Crystal, Symmetry, System, Method, Remark, Result, measured
MoN, #194, "neutral Mo-site vacancy (VMo) (site 2 of 2), 32-atom cell, N-rich", GGA-PBE, -, defect formation energy -0.92 eV, -
orthorhombic MgGeN2, -, -, PBE0@PBE, -, calculated VBM–CBM gap 4.96 eV, "MgGeN2 (Pna21): band gap = 4.28 eV (film, optical transmittance)"
GaAlN2, Cm, -, GGA-PBEsol, -, unit-cell parameter a 16.34 angstrom; b-axis length 3.146 angstrom; unit-cell parameter c 5.093 angstrom, -
SnSi2C3, #44, -, GGA-PBE, -, reciprocal of the direction-averaged inverse hole effective mass 0.584 m_e; Voigt–Reuss–Hill shear modulus 142.0 GPa; E_Hill 336.9 GPa; Hill-averaged Poisson ratio 0.186; HV (empirical estimate) 21.44 GPa, -
beta-InSe, P63/mmc, "sheet, 1 layer", HSE06@PBE, -, EA 4.15 eV, "InSe (layered, R3m): electron affinity = 4.45 eV (few layers)"
YNaS2, #166, -, SevenNet-l3i5 (machine-learned potential), -, volume per atom 23.0 Å3/atom, "volume = 22.49 Å³/atom (302 K, diffraction)"
Hf2SnGeO8, Immm, -, r²SCAN, doubtful: it includes the strain energy of another functional's geometry, HfSnO4–HfGeO4 mixing energy (Cmmm endmembers as reference) 5.049 meV/atom, -
Sn4SeS7, #156, "atomically thin sheet, 1 layer", PBE+D3(BJ), -, ΔHf -0.44 eV per atom, -
YScInN3, -, "(110) film, about 10 Å thick", GGA-PBE, -, unit-cell parameter a 4.731 angstrom; b-axis length 14.18 angstrom; mean nearest-neighbour distance 2.258 angstrom; distance between the outermost atomic planes 7.198 angstrom, -
NiCoSi4, #166, "Si-site In (InSi) (4-fold site), 1 in 16", GGA-PBEsol, -, substitutional energy 1.60 eV, -
GeSi2C2Sn, #119, "neutral Sn-site vacancy (VSn), 30-atom cell, from the pure elements", BLYP, doubtful: it includes the strain energy of another functional's geometry, defect formation energy 1.84 eV, -
Zr2TiN3, Immm, -, r²SCAN, -, electronic density of states near the Fermi level (within about 0.4 eV) 0.394 states/eV per atom, -
rock-salt RbF (001), #225, 14.0 Å film, HSE06@PBE, -, calculated lowest direct band-gap energy E_dir 6.883 eV, "bulk RbF (rock salt, Fm-3m): band gap = 10.3 eV (mostly low-temperature values)"
orthorhombic ZnGeN2, Pna21, "(100) surface, 13.6 Å film", GGA-PBE, -, EA 4.01 eV, -
ZrHf4N5 (010), #71, 6.8 Å film, GGA-PBE, doubtful, electronic density of states near the Fermi level (within about 0.2 eV) 0.403 states/eV per atom, -
WCrP2, P3m1, -, WC, -, electronic density of states near the Fermi level (within about 0.4 eV) 0.568 states/eV per atom, -
ZrHfSe2S2, -, atomically thin sheet, GGA-PBEsol, -, ΔHf -1.45 eV per atom, -
AlIn4P2As3 (100), #119, 6.3 Å film, GGA-PBEsol, -, ionization energy 5.06 eV, -
cubic perovskite TiSrO3, -, "neutral Sr-site vacancy (VSr), 35-atom cell", GGA-PBEsol, -, total magnetization of the cell 1.981 Bohr magnetons; largest local magnetic moment (spin contribution) 0.109 Bohr magnetons, -
NiRuMo (100), #12, 9.3 Å film, r²SCAN+rVV10, -, E_vac − EF 4.48 eV, -
VTa2C3, -, "thin film exposing the (001) face, about 14 Å thick ({110} on the underlying cubic axes)", GGA-PBE, -, E_vac − EF 4.01 eV, -
PdTeSe, P3m1, "(11-20) surface, 5.8 Å film", PET-OMat-S (machine-learned potential), -, E_surf 0.50 J/m2, -
Ga5AlN5P, R3, "neutral N vacancy (site 3 of 3), 24-atom cell", DFT-LDA, doubtful, total magnetization of the cell 0.000 Bohr magnetons; largest local magnetic moment (spin contribution) 0.000 Bohr magnetons, -
RbCsS3, #36, -, GGA-PBEsol, -, average high-frequency dielectric constant 4.095; directionally averaged long-wavelength refractive index 2.024, -
NiSiAs (110), #216, 9.9 Å film, GGA-PBEsol, doubtful: it includes the strain energy of another functional's geometry, E_surf 0.76 J/m2, -
GaAlLa2O6, #148, -, SevenNet-l3i5 (machine-learned potential), -, bulk elastic modulus 174 GPa, -
Sn2SSe, Pmn21, "(100) surface, 6.2 Å film", r²SCAN, -, ionization energy 5.03 eV, -
MnCoB4, Pmm2, -, GGA-PBEsol, -, Debye temperature from elastic wave velocities 903.9 K, -
Co4MoV, #12, -, PET-OMat-S (machine-learned potential), -, ΔHf -0.01 eV per atom, -
Ge6Si, #12, -, GGA-PBE, -, volume per atom 23.3 Å3/atom, -
ScCl3, -, "Cl-site S (SCl) in a sheet, 1 in 24", GGA-PBE, -, ionization energy 7.53 eV, -
Ti3SrBa2O9, #99, "neutral O-site vacancy (VO) (site 6 of 6), 30-atom cell, from the pure elements", MACE-MPA-0 (machine-learned potential), -, defect formation energy 4.78 eV, -